Computed values

- TiSi4C5 in R3m, +2.4% biaxial strain in the (11-20) plane: PBE energy relative to the unstrained cell 18.05 meV/atom, mean in-plane stress, positive in tension 10.68 GPa
- cubic calcium titanium trioxide: PW91 computed band gap 1.84 eV; vs experiment: CaTiO3 (orthorhombic perovskite, Pnma): band gap 3.62 eV (powder, 300 K, UV-vis diffuse reflectance)
- La2MnFeO6 in R-3, -1% uniaxial strain along [0001]: LDA (remark: not the ground state) density of states within about 0.2 eV of the Fermi level 0.320 states/eV per atom, spin polarisation near the Fermi level -100 %, largest spin moment on one atom 3.765 μB
- ordered Al0.75Ga0.25P in P-43m, cubic: PBE (remark: doubtful) mean electron mass 0.39 m_e